First-principles data

formula & space group & observed & method & remark & result \\
\hline
SrGaAsO & P6$_{3}$mc & - & r2SCAN & - & κ$_{ph}$,a (300 K, r2SCAN BTE) 10.67 W/m-K; r2SCAN lattice thermal conductivity κ$_{L}$ in the b direction at room temperature from the phonon Boltzmann equation 10.67 W/m-K; c-axis lattice thermal conductivity at room temperature from the Boltzmann transport equation with r2SCAN 4.92 W/m-K; phonon mean-free-path at a normalised accumulated thermal conductivity of 0.5 at room temperature (Peierls–Boltzmann equation, r²SCAN) 30.3 nm; mean κ$_{lat}$ at room temperature with no phonon–isotope scattering (r2SCAN phonon BTE) 8.83 W/m-K; 4ph scattering rate Γ$_{4ph}$ normalised by the total rate for heat-carrying modes at room temperature (BTE with r2SCAN force constants) 8.9 % \\
RbSn$_{3}$As$_{3}$ & Pnma & - & r2SCAN & - & κ$_{ph}$,a (300 K, r2SCAN BTE) 0.64 W/m-K; r2SCAN lattice thermal conductivity κ$_{L}$ in the b direction at room temperature from the phonon Boltzmann equation 3.02 W/m-K; c-axis lattice thermal conductivity at room temperature from the Boltzmann transport equation with r2SCAN 0.24 W/m-K; phonon mean-free-path at a normalised accumulated thermal conductivity of 0.5 at room temperature (Peierls–Boltzmann equation, r²SCAN) 14.8 nm; mean κ$_{lat}$ at room temperature with no phonon–isotope scattering (r2SCAN phonon BTE) 1.33 W/m-K; 4ph scattering rate Γ$_{4ph}$ normalised by the total rate for heat-carrying modes at room temperature (BTE with r2SCAN force constants) 14.9 % \\
ThZnAsN & R-3m & - & r2SCAN & - & κ$_{ph}$,a (300 K, r2SCAN BTE) 10.05 W/m-K; r2SCAN lattice thermal conductivity κ$_{L}$ in the b direction at room temperature from the phonon Boltzmann equation 10.05 W/m-K; c-axis lattice thermal conductivity at room temperature from the Boltzmann transport equation with r2SCAN 3.96 W/m-K; phonon mean-free-path at a normalised accumulated thermal conductivity of 0.5 at room temperature (Peierls–Boltzmann equation, r²SCAN) 75.1 nm; mean κ$_{lat}$ at room temperature with no phonon–isotope scattering (r2SCAN phonon BTE) 8.09 W/m-K; 4ph scattering rate Γ$_{4ph}$ normalised by the total rate for heat-carrying modes at room temperature (BTE with r2SCAN force constants) 6.0 % \\
GaAl$_{2}$N$_{3}$ & Cm & - & r2SCAN & - & κ$_{ph}$,a (300 K, r2SCAN BTE) 110.27 W/m-K; r2SCAN lattice thermal conductivity κ$_{L}$ in the b direction at room temperature from the phonon Boltzmann equation 156.20 W/m-K; c-axis lattice thermal conductivity at room temperature from the Boltzmann transport equation with r2SCAN 116.45 W/m-K; phonon mean-free-path at a normalised accumulated thermal conductivity of 0.5 at room temperature (Peierls–Boltzmann equation, r²SCAN) 622.1 nm; mean κ$_{lat}$ at room temperature with no phonon–isotope scattering (r2SCAN phonon BTE) 134.66 W/m-K; 4ph scattering rate Γ$_{4ph}$ normalised by the total rate for heat-carrying modes at room temperature (BTE with r2SCAN force constants) 1.9 % \\
TbBiO$_{3}$ & R3c & - & r2SCAN & - & κ$_{ph}$,a (300 K, r2SCAN BTE) 3.50 W/m-K; r2SCAN lattice thermal conductivity κ$_{L}$ in the b direction at room temperature from the phonon Boltzmann equation 3.50 W/m-K; c-axis lattice thermal conductivity at room temperature from the Boltzmann transport equation with r2SCAN 3.20 W/m-K; phonon mean-free-path at a normalised accumulated thermal conductivity of 0.5 at room temperature (Peierls–Boltzmann equation, r²SCAN) 28.2 nm; mean κ$_{lat}$ at room temperature with no phonon–isotope scattering (r2SCAN phonon BTE) 3.40 W/m-K; 4ph scattering rate Γ$_{4ph}$ normalised by the total rate for heat-carrying modes at room temperature (BTE with r2SCAN force constants) 11.3 % \\
ordered GeSe$_{0.5}$S$_{0.5}$ & P2$_{1}$/m & - & r2SCAN+rVV10 & - & κ$_{ph}$,a (300 K, r2SCAN BTE) 3.14 W/m-K; r2SCAN lattice thermal conductivity κ$_{L}$ in the b direction at room temperature from the phonon Boltzmann equation 8.37 W/m-K; c-axis lattice thermal conductivity at room temperature from the Boltzmann transport equation with r2SCAN 1.25 W/m-K; phonon mean-free-path at a normalised accumulated thermal conductivity of 0.5 at room temperature (Peierls–Boltzmann equation, r²SCAN) 24.5 nm; mean κ$_{lat}$ at room temperature with no phonon–isotope scattering (r2SCAN phonon BTE) 4.44 W/m-K; 4ph scattering rate Γ$_{4ph}$ normalised by the total rate for heat-carrying modes at room temperature (BTE with r2SCAN force constants) 9.0 % \\
tetradymite-type Bi2Te2Se & R-3m & thermal conductivity 1.35 W/(m K) (in the basal plane, 300 K, less the electrons' part, lattice part), thermal conductivity 0.013 W/(cm K) (300 K, lattice part, n-type) & r2SCAN+rVV10 & - & κ$_{ph}$,a (300 K, r2SCAN BTE) 2.44 W/m-K; r2SCAN lattice thermal conductivity κ$_{L}$ in the b direction at room temperature from the phonon Boltzmann equation 2.44 W/m-K; c-axis lattice thermal conductivity at room temperature from the Boltzmann transport equation with r2SCAN 0.72 W/m-K; phonon mean-free-path at a normalised accumulated thermal conductivity of 0.5 at room temperature (Peierls–Boltzmann equation, r²SCAN) 37.4 nm; mean κ$_{lat}$ at room temperature with no phonon–isotope scattering (r2SCAN phonon BTE) 1.87 W/m-K; 4ph scattering rate Γ$_{4ph}$ normalised by the total rate for heat-carrying modes at room temperature (BTE with r2SCAN force constants) 8.0 % \\
HfS$_{3}$ & P2$_{1}$/m & - & r2SCAN+rVV10 & - & κ$_{ph}$,a (300 K, r2SCAN BTE) 11.24 W/m-K; r2SCAN lattice thermal conductivity κ$_{L}$ in the b direction at room temperature from the phonon Boltzmann equation 24.41 W/m-K; c-axis lattice thermal conductivity at room temperature from the Boltzmann transport equation with r2SCAN 1.76 W/m-K; phonon mean-free-path at a normalised accumulated thermal conductivity of 0.5 at room temperature (Peierls–Boltzmann equation, r²SCAN) 96.7 nm; mean κ$_{lat}$ at room temperature with no phonon–isotope scattering (r2SCAN phonon BTE) 12.53 W/m-K; 4ph scattering rate Γ$_{4ph}$ normalised by the total rate for heat-carrying modes at room temperature (BTE with r2SCAN force constants) 8.0 % \\
AlZnGd3S7 & P6_3 & - & r2SCAN & without scattering by spins & κ$_{ph}$,a (300 K, r2SCAN BTE) 1.16 W/m-K; r2SCAN lattice thermal conductivity κ$_{L}$ in the b direction at room temperature from the phonon Boltzmann equation 1.16 W/m-K; c-axis lattice thermal conductivity at room temperature from the Boltzmann transport equation with r2SCAN 2.07 W/m-K; mean κ$_{lat}$ at room temperature with no phonon–isotope scattering (r2SCAN phonon BTE) 1.49 W/m-K; r2SCAN Boltzmann-transport lattice thermal conductivity κ$_{l}$ along the best-conducting direction at room temperature 2.07 W/m-K \\
Cu2ZnSiTe2Se2 & C2 & - & r2SCAN & - & κ$_{ph}$,a (300 K, r2SCAN BTE) 5.55 W/m-K; r2SCAN lattice thermal conductivity κ$_{L}$ in the b direction at room temperature from the phonon Boltzmann equation 5.98 W/m-K; c-axis lattice thermal conductivity at room temperature from the Boltzmann transport equation with r2SCAN 6.04 W/m-K; phonon mean-free-path at a normalised accumulated thermal conductivity of 0.5 at room temperature (Peierls–Boltzmann equation, r²SCAN) 126.6 nm; mean κ$_{lat}$ at room temperature with no phonon–isotope scattering (r2SCAN phonon BTE) 5.83 W/m-K; 4ph scattering rate Γ$_{4ph}$ normalised by the total rate for heat-carrying modes at room temperature (BTE with r2SCAN force constants) 12.6 % \\
AlS & R3m & - & r2SCAN+D4 & - & κ$_{ph}$,a (300 K, r2SCAN BTE) 61.98 W/m-K; r2SCAN lattice thermal conductivity κ$_{L}$ in the b direction at room temperature from the phonon Boltzmann equation 61.98 W/m-K; c-axis lattice thermal conductivity at room temperature from the Boltzmann transport equation with r2SCAN 2.33 W/m-K; 4ph scattering rate Γ$_{4ph}$ normalised by the total rate for heat-carrying modes at room temperature (BTE with r2SCAN force constants) 10.4 %; phonon mean-free-path at a normalised accumulated thermal conductivity of 0.5 at room temperature (Peierls–Boltzmann equation, r²SCAN) 119.3 nm; mean κ$_{lat}$ at room temperature with no phonon–isotope scattering (r2SCAN phonon BTE) 42.95 W/m-K \\
CaMoN$_{3}$ & C2/m & - & r2SCAN & - & κ$_{ph}$,a (300 K, r2SCAN BTE) 5.15 W/m-K; r2SCAN lattice thermal conductivity κ$_{L}$ in the b direction at room temperature from the phonon Boltzmann equation 9.71 W/m-K; c-axis lattice thermal conductivity at room temperature from the Boltzmann transport equation with r2SCAN 7.18 W/m-K; phonon mean-free-path at a normalised accumulated thermal conductivity of 0.5 at room temperature (Peierls–Boltzmann equation, r²SCAN) 26.0 nm; mean κ$_{lat}$ at room temperature with no phonon–isotope scattering (r2SCAN phonon BTE) 7.37 W/m-K; 4ph scattering rate Γ$_{4ph}$ normalised by the total rate for heat-carrying modes at room temperature (BTE with r2SCAN force constants) 9.4 % \\
ordered BeGe$_{0.5}$Si$_{0.5}$As$_{2}$ & I$\bar{4}$ & - & r2SCAN & - & κ$_{ph}$,a (300 K, r2SCAN BTE) 59.16 W/m-K; r2SCAN lattice thermal conductivity κ$_{L}$ in the b direction at room temperature from the phonon Boltzmann equation 59.16 W/m-K; c-axis lattice thermal conductivity at room temperature from the Boltzmann transport equation with r2SCAN 56.18 W/m-K; phonon mean-free-path at a normalised accumulated thermal conductivity of 0.5 at room temperature (Peierls–Boltzmann equation, r²SCAN) 411.3 nm; mean κ$_{lat}$ at room temperature with no phonon–isotope scattering (r2SCAN phonon BTE) 61.31 W/m-K; 4ph scattering rate Γ$_{4ph}$ normalised by the total rate for heat-carrying modes at room temperature (BTE with r2SCAN force constants) 6.0 % \\
CaMgSiO$_{4}$ olivine & - & thermal conductivity 3.18 W/(m K) (monticellite, 298 K), thermal conductivity 3.31 W/(m K) (polycrystal, 98.3% dense, 308 K, steady state on a machined disk) & r2SCAN & - & κ$_{ph}$,a (300 K, r2SCAN BTE) 5.08 W/m-K; r2SCAN lattice thermal conductivity κ$_{L}$ in the b direction at room temperature from the phonon Boltzmann equation 7.71 W/m-K; c-axis lattice thermal conductivity at room temperature from the Boltzmann transport equation with r2SCAN 7.65 W/m-K; phonon mean-free-path at a normalised accumulated thermal conductivity of 0.5 at room temperature (Peierls–Boltzmann equation, r²SCAN) 25.9 nm; mean κ$_{lat}$ at room temperature with no phonon–isotope scattering (r2SCAN phonon BTE) 6.92 W/m-K; 4ph scattering rate Γ$_{4ph}$ normalised by the total rate for heat-carrying modes at room temperature (BTE with r2SCAN force constants) 5.1 % \\
MgCd2Te3 & Cc & - & r2SCAN & - & κ$_{ph}$,a (300 K, r2SCAN BTE) 4.10 W/m-K; r2SCAN lattice thermal conductivity κ$_{L}$ in the b direction at room temperature from the phonon Boltzmann equation 3.99 W/m-K; c-axis lattice thermal conductivity at room temperature from the Boltzmann transport equation with r2SCAN 3.99 W/m-K; phonon mean-free-path at a normalised accumulated thermal conductivity of 0.5 at room temperature (Peierls–Boltzmann equation, r²SCAN) 186.9 nm; mean κ$_{lat}$ at room temperature with no phonon–isotope scattering (r2SCAN phonon BTE) 4.04 W/m-K; 4ph scattering rate Γ$_{4ph}$ normalised by the total rate for heat-carrying modes at room temperature (BTE with r2SCAN force constants) 21.9 % \\
ScInTe$_{2}$ & R$\bar{3}$m & - & r2SCAN+rVV10 & without scattering by electrons & κ$_{ph}$,a (300 K, r2SCAN BTE) 1.59 W/m-K; r2SCAN lattice thermal conductivity κ$_{L}$ in the b direction at room temperature from the phonon Boltzmann equation 1.59 W/m-K; c-axis lattice thermal conductivity at room temperature from the Boltzmann transport equation with r2SCAN 1.07 W/m-K; mean κ$_{lat}$ at room temperature with no phonon–isotope scattering (r2SCAN phonon BTE) 1.42 W/m-K; r2SCAN Boltzmann-transport lattice thermal conductivity κ$_{l}$ along the best-conducting direction at room temperature 1.59 W/m-K \\
CaLu$_{2}$O$_{4}$ & Pnma & - & r2SCAN & - & κ$_{ph}$,a (300 K, r2SCAN BTE) 2.04 W/m-K; r2SCAN lattice thermal conductivity κ$_{L}$ in the b direction at room temperature from the phonon Boltzmann equation 5.26 W/m-K; c-axis lattice thermal conductivity at room temperature from the Boltzmann transport equation with r2SCAN 2.02 W/m-K; phonon mean-free-path at a normalised accumulated thermal conductivity of 0.5 at room temperature (Peierls–Boltzmann equation, r²SCAN) 13.9 nm; mean κ$_{lat}$ at room temperature with no phonon–isotope scattering (r2SCAN phonon BTE) 3.12 W/m-K; 4ph scattering rate Γ$_{4ph}$ normalised by the total rate for heat-carrying modes at room temperature (BTE with r2SCAN force constants) 13.6 % \\
LaI2Br & Cmcm & - & r2SCAN+rVV10 & - & κ$_{ph}$,a (300 K, r2SCAN BTE) 2.48 W/m-K; r2SCAN lattice thermal conductivity κ$_{L}$ in the b direction at room temperature from the phonon Boltzmann equation 0.62 W/m-K; c-axis lattice thermal conductivity at room temperature from the Boltzmann transport equation with r2SCAN 2.33 W/m-K; phonon mean-free-path at a normalised accumulated thermal conductivity of 0.5 at room temperature (Peierls–Boltzmann equation, r²SCAN) 15.6 nm; mean κ$_{lat}$ at room temperature with no phonon–isotope scattering (r2SCAN phonon BTE) 1.81 W/m-K; 4ph scattering rate Γ$_{4ph}$ normalised by the total rate for heat-carrying modes at room temperature (BTE with r2SCAN force constants) 8.3 % \\
Gd5Y3O12 & I212121 & - & r2SCAN & without scattering by spins & κ$_{ph}$,a (300 K, r2SCAN BTE) 9.87 W/m-K; r2SCAN lattice thermal conductivity κ$_{L}$ in the b direction at room temperature from the phonon Boltzmann equation 9.88 W/m-K; c-axis lattice thermal conductivity at room temperature from the Boltzmann transport equation with r2SCAN 9.54 W/m-K; mean κ$_{lat}$ at room temperature with no phonon–isotope scattering (r2SCAN phonon BTE) 9.82 W/m-K; r2SCAN Boltzmann-transport lattice thermal conductivity κ$_{l}$ along the best-conducting direction at room temperature 9.88 W/m-K \\
ordered Ga$_{0.5}$Al$_{0.5}$P & P$\bar{4}$m2 & - & r2SCAN+rVV10 & - & κ$_{ph}$,a (300 K, r2SCAN BTE) 58.17 W/m-K; r2SCAN lattice thermal conductivity κ$_{L}$ in the b direction at room temperature from the phonon Boltzmann equation 58.17 W/m-K; c-axis lattice thermal conductivity at room temperature from the Boltzmann transport equation with r2SCAN 44.71 W/m-K; phonon mean-free-path at a normalised accumulated thermal conductivity of 0.5 at room temperature (Peierls–Boltzmann equation, r²SCAN) 437.2 nm; mean κ$_{lat}$ at room temperature with no phonon–isotope scattering (r2SCAN phonon BTE) 55.18 W/m-K; 4ph scattering rate Γ$_{4ph}$ normalised by the total rate for heat-carrying modes at room temperature (BTE with r2SCAN force constants) 6.0 % \\
Au2O3 & Fdd2 & - & r2SCAN & - & κ$_{ph}$,a (300 K, r2SCAN BTE) 51.10 W/m-K; r2SCAN lattice thermal conductivity κ$_{L}$ in the b direction at room temperature from the phonon Boltzmann equation 38.60 W/m-K; c-axis lattice thermal conductivity at room temperature from the Boltzmann transport equation with r2SCAN 19.14 W/m-K; phonon mean-free-path at a normalised accumulated thermal conductivity of 0.5 at room temperature (Peierls–Boltzmann equation, r²SCAN) 133.3 nm; mean κ$_{lat}$ at room temperature with no phonon–isotope scattering (r2SCAN phonon BTE) 36.30 W/m-K; 4ph scattering rate Γ$_{4ph}$ normalised by the total rate for heat-carrying modes at room temperature (BTE with r2SCAN force constants) 4.5 % \\
RbLiCdTe$_{2}$ & I$\bar{4}$m2 & - & r2SCAN+rVV10 & - & κ$_{ph}$,a (300 K, r2SCAN BTE) 1.30 W/m-K; r2SCAN lattice thermal conductivity κ$_{L}$ in the b direction at room temperature from the phonon Boltzmann equation 1.30 W/m-K; c-axis lattice thermal conductivity at room temperature from the Boltzmann transport equation with r2SCAN 0.72 W/m-K; phonon mean-free-path at a normalised accumulated thermal conductivity of 0.5 at room temperature (Peierls–Boltzmann equation, r²SCAN) 17.1 nm; mean κ$_{lat}$ at room temperature with no phonon–isotope scattering (r2SCAN phonon BTE) 1.12 W/m-K; 4ph scattering rate Γ$_{4ph}$ normalised by the total rate for heat-carrying modes at room temperature (BTE with r2SCAN force constants) 21.0 % \\
ordered In$_{0.5}$Al$_{0.5}$Sb & I$\bar{4}$2d & - & r2SCAN+rVV10 & - & κ$_{ph}$,a (300 K, r2SCAN BTE) 15.34 W/m-K; r2SCAN lattice thermal conductivity κ$_{L}$ in the b direction at room temperature from the phonon Boltzmann equation 15.34 W/m-K; c-axis lattice thermal conductivity at room temperature from the Boltzmann transport equation with r2SCAN 13.63 W/m-K; phonon mean-free-path at a normalised accumulated thermal conductivity of 0.5 at room temperature (Peierls–Boltzmann equation, r²SCAN) 652.7 nm; mean κ$_{lat}$ at room temperature with no phonon–isotope scattering (r2SCAN phonon BTE) 14.86 W/m-K; 4ph scattering rate Γ$_{4ph}$ normalised by the total rate for heat-carrying modes at room temperature (BTE with r2SCAN force constants) 15.2 % \\
In$_{4}$SnSb$_{2}$Se & I$\bar{4}$2m & - & r2SCAN+rVV10 & without scattering by electrons & κ$_{ph}$,a (300 K, r2SCAN BTE) 6.02 W/m-K; r2SCAN lattice thermal conductivity κ$_{L}$ in the b direction at room temperature from the phonon Boltzmann equation 6.02 W/m-K; c-axis lattice thermal conductivity at room temperature from the Boltzmann transport equation with r2SCAN 5.17 W/m-K; mean κ$_{lat}$ at room temperature with no phonon–isotope scattering (r2SCAN phonon BTE) 5.76 W/m-K; r2SCAN Boltzmann-transport lattice thermal conductivity κ$_{l}$ along the best-conducting direction at room temperature 6.02 W/m-K \\
ZnV$_{2}$O$_{6}$ & Pbcn & - & r2SCAN & - & κ$_{ph}$,a (300 K, r2SCAN BTE) 2.86 W/m-K; r2SCAN lattice thermal conductivity κ$_{L}$ in the b direction at room temperature from the phonon Boltzmann equation 2.35 W/m-K; c-axis lattice thermal conductivity at room temperature from the Boltzmann transport equation with r2SCAN 4.37 W/m-K; phonon mean-free-path at a normalised accumulated thermal conductivity of 0.5 at room temperature (Peierls–Boltzmann equation, r²SCAN) 14.4 nm; mean κ$_{lat}$ at room temperature with no phonon–isotope scattering (r2SCAN phonon BTE) 3.23 W/m-K; 4ph scattering rate Γ$_{4ph}$ normalised by the total rate for heat-carrying modes at room temperature (BTE with r2SCAN force constants) 8.0 % \\
α-NaAlO2 & R-3m & - & r2SCAN & - & κ$_{ph}$,a (300 K, r2SCAN BTE) 27.84 W/m-K; r2SCAN lattice thermal conductivity κ$_{L}$ in the b direction at room temperature from the phonon Boltzmann equation 27.84 W/m-K; c-axis lattice thermal conductivity at room temperature from the Boltzmann transport equation with r2SCAN 13.27 W/m-K; phonon mean-free-path at a normalised accumulated thermal conductivity of 0.5 at room temperature (Peierls–Boltzmann equation, r²SCAN) 14.4 nm; mean κ$_{lat}$ at room temperature with no phonon–isotope scattering (r2SCAN phonon BTE) 23.00 W/m-K; 4ph scattering rate Γ$_{4ph}$ normalised by the total rate for heat-carrying modes at room temperature (BTE with r2SCAN force constants) 7.0 % \\
CdGeO$_{3}$ ilmenite & - & - & r2SCAN & - & κ$_{ph}$,a (300 K, r2SCAN BTE) 9.61 W/m-K; r2SCAN lattice thermal conductivity κ$_{L}$ in the b direction at room temperature from the phonon Boltzmann equation 9.61 W/m-K; c-axis lattice thermal conductivity at room temperature from the Boltzmann transport equation with r2SCAN 7.35 W/m-K; phonon mean-free-path at a normalised accumulated thermal conductivity of 0.5 at room temperature (Peierls–Boltzmann equation, r²SCAN) 61.0 nm; mean κ$_{lat}$ at room temperature with no phonon–isotope scattering (r2SCAN phonon BTE) 9.00 W/m-K; 4ph scattering rate Γ$_{4ph}$ normalised by the total rate for heat-carrying modes at room temperature (BTE with r2SCAN force constants) 6.0 % \\
CsHoTe$_{2}$ & P6$_{3}$/mmc & - & r2SCAN+rVV10 & - & κ$_{ph}$,a (300 K, r2SCAN BTE) 2.28 W/m-K; r2SCAN lattice thermal conductivity κ$_{L}$ in the b direction at room temperature from the phonon Boltzmann equation 2.28 W/m-K; c-axis lattice thermal conductivity at room temperature from the Boltzmann transport equation with r2SCAN 1.56 W/m-K; phonon mean-free-path at a normalised accumulated thermal conductivity of 0.5 at room temperature (Peierls–Boltzmann equation, r²SCAN) 15.8 nm; mean κ$_{lat}$ at room temperature with no phonon–isotope scattering (r2SCAN phonon BTE) 2.05 W/m-K; 4ph scattering rate Γ$_{4ph}$ normalised by the total rate for heat-carrying modes at room temperature (BTE with r2SCAN force constants) 8.0 % \\
UWO5 & P2221 & - & r2SCAN & without scattering by electrons or spins & κ$_{ph}$,a (300 K, r2SCAN BTE) 11.27 W/m-K; r2SCAN lattice thermal conductivity κ$_{L}$ in the b direction at room temperature from the phonon Boltzmann equation 7.76 W/m-K; c-axis lattice thermal conductivity at room temperature from the Boltzmann transport equation with r2SCAN 9.40 W/m-K; mean κ$_{lat}$ at room temperature with no phonon–isotope scattering (r2SCAN phonon BTE) 9.50 W/m-K; r2SCAN Boltzmann-transport lattice thermal conductivity κ$_{l}$ along the best-conducting direction at room temperature 11.27 W/m-K \\
ZnInON & Pca21 & - & r2SCAN & - & κ$_{ph}$,a (300 K, r2SCAN BTE) 24.69 W/m-K; r2SCAN lattice thermal conductivity κ$_{L}$ in the b direction at room temperature from the phonon Boltzmann equation 22.83 W/m-K; c-axis lattice thermal conductivity at room temperature from the Boltzmann transport equation with r2SCAN 27.45 W/m-K; phonon mean-free-path at a normalised accumulated thermal conductivity of 0.5 at room temperature (Peierls–Boltzmann equation, r²SCAN) 126.9 nm; mean κ$_{lat}$ at room temperature with no phonon–isotope scattering (r2SCAN phonon BTE) 26.06 W/m-K; 4ph scattering rate Γ$_{4ph}$ normalised by the total rate for heat-carrying modes at room temperature (BTE with r2SCAN force constants) 7.8 % \\
CuMg$_{2}$InSe$_{4}$ & Cm & - & r2SCAN & - & κ$_{ph}$,a (300 K, r2SCAN BTE) 3.85 W/m-K; r2SCAN lattice thermal conductivity κ$_{L}$ in the b direction at room temperature from the phonon Boltzmann equation 4.42 W/m-K; c-axis lattice thermal conductivity at room temperature from the Boltzmann transport equation with r2SCAN 3.22 W/m-K; phonon mean-free-path at a normalised accumulated thermal conductivity of 0.5 at room temperature (Peierls–Boltzmann equation, r²SCAN) 68.4 nm; mean κ$_{lat}$ at room temperature with no phonon–isotope scattering (r2SCAN phonon BTE) 3.90 W/m-K; 4ph scattering rate Γ$_{4ph}$ normalised by the total rate for heat-carrying modes at room temperature (BTE with r2SCAN force constants) 16.0 % \\
Sr$_{5}$Sn$_{2}$As$_{6}$ & Pbam & - & r2SCAN+rVV10 & - & κ$_{ph}$,a (300 K, r2SCAN BTE) 1.38 W/m-K; r2SCAN lattice thermal conductivity κ$_{L}$ in the b direction at room temperature from the phonon Boltzmann equation 1.34 W/m-K; c-axis lattice thermal conductivity at room temperature from the Boltzmann transport equation with r2SCAN 2.90 W/m-K; phonon mean-free-path at a normalised accumulated thermal conductivity of 0.5 at room temperature (Peierls–Boltzmann equation, r²SCAN) 22.6 nm; mean κ$_{lat}$ at room temperature with no phonon–isotope scattering (r2SCAN phonon BTE) 1.89 W/m-K; 4ph scattering rate Γ$_{4ph}$ normalised by the total rate for heat-carrying modes at room temperature (BTE with r2SCAN force constants) 5.3 % \\